How well do first-principles methods describe KCo2As2 (I4/mmm)?

### Lattice constant a
| source | value | notes |
|---|---|---|
| r2SCAN | 3.739 Å | calculated |
| expt. | 3.809 Å | ThCr2Si2-type tetragonal, single crystal, 150 K, single-crystal x-ray diffraction |
| expt. | 3.81 Å | ThCr2Si2-type tetragonal, 295 K, powder x-ray diffraction |
| expt. | 3.805 Å | ThCr2Si2-type tetragonal, single crystal, 300 K, single-crystal x-ray diffraction |

### Debye temperature
| source | value | notes |
|---|---|---|
| r2SCAN | 318 K | calculated |
| expt. | 220 K | single crystal, calorimetric, T³ term of heat capacity |
| expt. | 266 K | ThCr2Si2-type body-centred tetragonal, calorimetric, heat capacity |

### Lattice constant c
| source | value | notes |
|---|---|---|
| r2SCAN | 13.67 Å | calculated |
| expt. | 13.58 Å | ThCr2Si2-type tetragonal, single crystal, 150 K, single-crystal x-ray diffraction |
| expt. | 13.563 Å | ThCr2Si2-type tetragonal, 295 K, powder x-ray diffraction |
| expt. | 13.573 Å | ThCr2Si2-type tetragonal, single crystal, 300 K, single-crystal x-ray diffraction |